Calculated properties

Q: What does r2SCAN+D3(BJ) give for the (010) surface of CdZn4S3Te2 in Imm2 (8.1 Å film) (remark: doubtful: it includes the strain energy of another functional's geometry)?
A: The γ_surf is 0.49 J/m2.

Task: estimate the PBEsol result for hexagonal plutonium tribromide in P6_3/m, hexagonal (remark: doubtful).
Answer: electronic density of states near the Fermi level (within about 0.4 eV) 1.820 states/eV per atom and spin polarization near the Fermi level 100 %

Task: estimate the HSE06 result for tetragonal Sc5As4Se in I4/m, tetragonal.
Answer: electronic density of states near the Fermi level (within about 0.2 eV) 0.181 states/eV per atom

Q: What does r2SCAN give for the (010) surface of orthorhombic vanadium carbide (V3C) in Cmcm, orthorhombic (12.6 Å film)?
A: The WF is 4.33 eV.

Q: What does PBEsol give for a tungsten-on-germanium substitution (W_Ge) in orthorhombic Ga2GeO5 in Pnnm, orthorhombic (1 in 4) (remark: doubtful: the moment doesn't fit the electron count, so bands are partly filled on this k-mesh)?
A: The total magnetization of the cell is 1.611 Bohr magnetons and the maximum atom-resolved spin moment is 0.669 Bohr magnetons.

Q: What does MS1 give for trigonal Ge5Si in P31m, trigonal?
A: The calculated widest band gap in the vicinity of the Fermi level is 0.428 eV and the calculated E_LUMO − E_HOMO is 0.428 eV.

Task: estimate the optB86b-vdW result for Si substituting for Al (site 1 of 3) in Mg5Al9 in R-3m (1 in 36) (remark: doubtful: it includes the strain energy of another functional's geometry).
Answer: substitution energy 0.27 eV

Q: What does SevenNet-l3i5 (machine-learned potential) give for HfTi2C2 in R-3m?
A: The B0 is 167 GPa.

Task: estimate the HSE06 result for W substituting for Nb in Cr2TaNbC4 in R-3m (1 in 4) (remark: doubtful: the cells may differ in a second way, such as a distortion that only some of them made, so their differences needn't come from the stated change).
Answer: total magnetization of the cell 20.83 Bohr magnetons

Task: estimate the PET-OMAD-S (machine-learned potential) result for the (10-10) surface of hexagonal hafnium tin germanide (Hf6Sn2Ge) in P-62m, hexagonal (13.1 Å film).
Answer: γ_surf 1.71 J/m2

Task: estimate the PBEsol result for tetragonal potassium praseodymium telluride (KPrTe4) in P4/nbm, tetragonal.
Answer: net spin moment 0.34 Bohr magnetons per atom

Q: What does HSE06 give for KYSiS4 in P21?
A: The calculated widest band gap in the vicinity of the Fermi level is 3.889 eV and the calculated E_LUMO − E_HOMO is 3.889 eV.

Q: What does LDA give for tetragonal strontium magnesium iridium antimonide (Sr2MgIr4Sb3) in P-4m2, tetragonal?
A: The electronic density of states near the Fermi level (within about 0.4 eV) is 0.532 states/eV per atom.

Q: What does rev-vdW-DF2 give for Te substituting for Nb in 2H-NbSe2 in P63/mmc (1 in 8) (remark: doubtful: it includes the strain energy of another functional's geometry)?
A: The substitution energy is 3.99 eV.

Q: What does HSE06 give for a neutral palladium vacancy defect (Vac_Pd) in tetragonal intermetallic PdCuAl2 in P4/mmm, tetragonal (32-atom cell)?
A: The electronic density of states near the Fermi level (within about 0.4 eV) is 0.179 states/eV per atom.

Q: What does LDA give for cubic ordered LaSe0.25S0.75 in Pm-3m, cubic?
A: The electronic density of states near the Fermi level (within about 0.4 eV) is 0.556 states/eV per atom.

Q: What does rMS-RPBEl give for a tantalum-on-titanium substitution (Ta_Ti) (6-fold site) in hexagonal titanium tungsten aluminum carbide (Ti2W2AlC3) in P6_3mc, hexagonal (25% Ta)?
A: The electronic density of states near the Fermi level (within about 0.4 eV) is 0.335 states/eV per atom.

Q: What does PBEsol+SOC give for monoclinic Sr4In8O15N in Pm, monoclinic?
A: The maximum atom-resolved spin moment is 0.516 Bohr magnetons and the maximum absolute local orbital moment is 0.007 Bohr magnetons.

Q: What does HSE06 give for orthorhombic rubidium gold cadmium sulfide (RbAuCdS2) in Pcca, orthorhombic?
A: The mean atomic volume is 28.6 Å³ per atom.
As measured, RbAuCdS2 (Pcca) has a volume of 27.03 Å³/atom (diffraction).

Task: estimate the vdW-DF2 result for Zn substituting for Ga (next to 3 As and 1 Sb) in In2GaAs2Sb in P1 (1 in 6).
Answer: substitution energy 0.21 eV

Task: estimate the MS-B86bl result for Ta in Pm-3n.
Answer: mean atomic volume 18.2 Å³ per atom
Experimentally, Ta (P-421m) has a volume of 18.44 Å³/atom (295 K, diffraction).

Q: What does HSE06 give for GaB3N3P in P3m1?
A: The mean atomic volume is 8.6 Å³ per atom.

Q: What does PBEsol give for trigonal intermetallic Mg4Pd2Ag3 in P-3m1, trigonal?
A: The electronic density of states near the Fermi level (within about 0.2 eV) is 0.347 states/eV per atom.

Q: What does optB88-vdW give for the (110) surface of tetragonal intermetallic ScHfIr2 in P4/mmm, tetragonal (8.8 Å film) (remark: doubtful)?
A: The electronic density of states near the Fermi level (within about 0.2 eV) is 0.628 states/eV per atom.

Q: What does HSE06 give for orthorhombic strontium magnesium antimonide (Sr2MgSb2) in Cmc2_1, orthorhombic?
A: The mean atomic volume is 34.2 Å³ per atom.

Q: What does SCAN give for monoclinic copper silver titanium telluride (Cu2Ag2TiTe4) in C2, monoclinic (remark: doubtful: it includes the strain energy of another functional's geometry)?
A: The heat of formation is -0.31 eV atom⁻¹.

Task: estimate the HSE06 result for the (001) surface of orthorhombic indium chromium oxide (InCrO3) in Pnma, orthorhombic (10.3 Å film) (remark: not the ground state).
Answer: calculated band gap Eg 2.40 eV

Q: What does r2SCAN+SOC give for the (11-20) surface of Y3C in R-3m (8.9 Å film)?
A: The γ_surf is 1.24 J/m2.

Q: What does HSE03 give for CaAuZn3 in I4mm?
A: The electronic density of states near the Fermi level (within about 0.2 eV) is 0.409 states/eV per atom.

Task: estimate the HSE06 result for a (11-20)-oriented slab of magnesium tin arsenide (MgSn2As2) (about 8 Å thick (on the ordered crystal's own axes), with Ge for the outermost Sn).
Answer: calculated band gap Eg 0.34 eV

Q: What does r2SCAN give for a neutral selenium-on-sulfur antisite (Se_S) (site 1 of 3) in rhombohedral Cd6S5Se in R3, rhombohedral (24-atom cell, from the pure elements)?
A: The defect formation energy is 0.15 eV.

Q: What does PBEsol give for tetragonal intermetallic Sc4RhPd3 in P4/mmm, tetragonal?
A: The B0 is 130 GPa.